At the MPB, on r²SCAN with the gap of HSE06 level, monoclinic SnGe2O6 (C2/c) shows a minimum wavelength for anomalous GVD in a waveguide of 682 nm.
According to HSE06, of the electrons alone, at long wavelengths, rhombohedral lead zirconium titanium oxide Pb2ZrTiO6 (R3m) has a linear birefringence of 0.081 and an optical refractive index of 2.374. In the lab, PbZr0.5Ti0.5O3 (alloy, P4mm) shows a refractive index of 2.54 (film, ellipsometry at 633 nm).
According to r2SCAN, V12Co2GaSi (Fm-3) has a mean atomic volume of 12.7 Å³/atom.
According to r²SCAN, for the best-conducting or the mean polarisation, tetragonal calcium indium oxide Ca4InO5 (I4/m) has an interband onset energy (interband ε₂ = 1, best-conducting or average polarisation) of 3.80 eV and an energy of the first plasmon for the polarisation of highest conductivity or averaged over polarisations of 1.86 eV.
According to r²SCAN+U, tetragonal strontium nickel tantalum oxide Sr2NiTaO6 (I4/m) has a theoretical electronic band gap of 0.00 eV.
At the r²SCAN with independent particles and HSE06's gap, where absorption reaches 1 per μm level, RbTe2O6 (R-3m) (gap: HSE06, wavelength: 589, thickness: 500) (remark: by direct transitions alone, 0.02 eV above the indirect gap) shows a photon energy at α = 1 × 10⁴ cm⁻¹ of 1.72 eV.
At the r2SCAN level, a (01-12) slab of rhombohedral Ni3C (no spin) shows a workfunction of 4.64 eV.
At the r²SCAN+U level, monoclinic lanthanum copper oxide LaCuO3 (C2/m) shows a formation energy per atom of -2.13 eV/atom.
At the r2SCAN level, a (131) slab of orthorhombic tantalum molybdenum boride Ta5Mo4B2 (Cmmm) shows a workfunction of 4.37 eV.
According to r2SCAN, the (11-20) surface of CoNiSi4 (R-3m) (no spin) has a workfunction of 5.03 eV.
According to r2SCAN, Sn4As2Te (R-3m) has a mean atomic volume of 27.4 Å³/atom.
At the r2SCAN level, orthorhombic Fe-Co-Al compound Fe14CoAl (Cmmm) shows a density of 7.65 g cm⁻³, an E_compound − E_competing phases of 11 meV per atom, a cohesion energy of 4.68 eV/atom and a D(EF) of 0.48 per eV per atom.
According to r2SCAN, hexagonal titanium aluminum carbide Ti2AlC (P6_3/mmc) has a G-modulus of 112 GPa and a Young's modulus of 267 GPa. As measured, Ti2AlC (MAX phase, P63/mmc) has a Young's modulus of 277 GPa. As measured, Ti2AlC (MAX phase, hexagonal, P63/mmc) has a shear modulus of 119 GPa.
At the r²SCAN's bands fitted to HSE06's (with spin-orbit coupling) level, orthorhombic mercury chloride HgCl2 (Cmce) (temperature: 600, bands: hse06, doping: 21) shows a HSE06+SOC band gap of the bands used (negative for band overlap) of 4.05 eV.
At the r²SCAN+U level, cubic thorium oxide ThO2 (Fm-3m) shows a mean atomic volume of 14.7 Å³/atom. In experiments on ThO2 (Fm-3m), the volume is 14.57 Å³/atom (diffraction).
According to r2SCAN, a (213) slab of tetragonal Co-Ni compound CoNi (I4_1/amd) has a workfunction of 4.58 eV.
According to r²SCAN+rVV10, rhombohedral indium aluminum telluride InAlTe2 (R3m) has a mean atomic volume of 33.2 Å³/atom.
At the r²SCAN+rVV10 level, a (10-11) slab of hexagonal thallium strontium silver telluride TlSr6Ag3Te14 (P6_3/mcm) (remark: perhaps lowered by a distortion) shows a surface energy σ of 0.52 J/m^2.
According to r2SCAN, trigonal SnMg3LiB4H (P3m1) has a formation energy per atom of -0.17 eV/atom.
At the a thermal average over PBEsol's bands (fitted to HSE06's, with spin-orbit coupling) level, monoclinic yttrium sulfide YS2 (C2/m) shows a m*h,cond (HSE06 bands) of 1.211 m0.
According to r²SCAN, Reuss's bound at 300 K, CoO2 (Pnnm) has a r2SCAN-calculated K_Reuss at 300 K of 222.7 GPa.
At the HSE06 level, orthorhombic CuGe2O5 (Pmma) shows a theoretical minimum vertical gap between the valence and conduction bands of 4.28 eV, a density of 4.35 g cm⁻³ and an E_compound − E_competing phases of 28 meV per atom.
At the Boltzmann equation in r²SCAN+rVV10 level, tetragonal Pr2O2S (I4/mmm) shows a ratio of coherence conductivity κc to total lattice thermal conductivity κL at 300 K (BTE with the r2SCAN functional) of 3.00 %, a r2SCAN Boltzmann-transport lattice thermal conductivity anisotropy (highest/lowest direction) at 300 K of 2.94, a lattice thermal conductivity along the least conductive direction at 300 K (BTE, r2SCAN) of 2.97 W m-1 K-1, an average phonon broadening relative to mode frequency at 300 K from the BTE with the r2SCAN functional of 2.50 % and an average lattice thermal conductivity at 300 K (r2SCAN+rVV10) of 6.8 W m-1 K-1.
According to GW (G0W0 from r²SCAN), tetragonal sodium aluminum telluride NaAlTe2 (I4/mcm) has a theoretical electronic band gap of 2.64 eV.
At the r2SCAN level, monoclinic uranium molybdenum carbide U2Mo2C3 (C2/m) (wavelength: 633, thickness: 10) shows a ⟨σ_abs⟩/V over the 400–700 nm band for a small sphere in H₂O of 13.2 μm² per μm³, a ⟨σ_abs⟩/V over the 700–1350 nm band for a small sphere in H₂O of 4.5 μm² per μm³ and an imaginary part of the interband dielectric function averaged over 800–2500 nm of 37.2.
At the r2SCAN level, a (10-12) slab of hexagonal Ti3SiC2 (P6_3/mmc) shows a surface energy σ of 2.39 J/m^2.
At the HSE06 level, trigonal cesium potassium zinc arsenide CsKZn2As2 (P-3m1) shows a theoretical electronic band gap of 1.18 eV.
According to r2SCAN, rhombohedral gallium aluminum oxide GaAlO3 (R3c) has an ε∞ (r2SCAN) of 3.52.
According to linear response in r²SCAN, orthorhombic ScMo2C2H (Imm2) (spin-orbit: if heavy) has an electron-phonon mass enhancement parameter λ of 0.78.
At the r2SCAN level, tetragonal Gd2O2Te (I4/mmm) shows a G-modulus of 41 GPa and a Young's modulus of 106 GPa.
At the HSE06 level, monoclinic Ga2OF4 (P2_1/c) shows a theoretical electronic band gap of 5.04 eV.
At the r2SCAN level, cubic Cu-Zn-Ga-Al compound Cu4ZnGa4Al3 (P-43m) shows a mean atomic volume of 15.5 Å³/atom.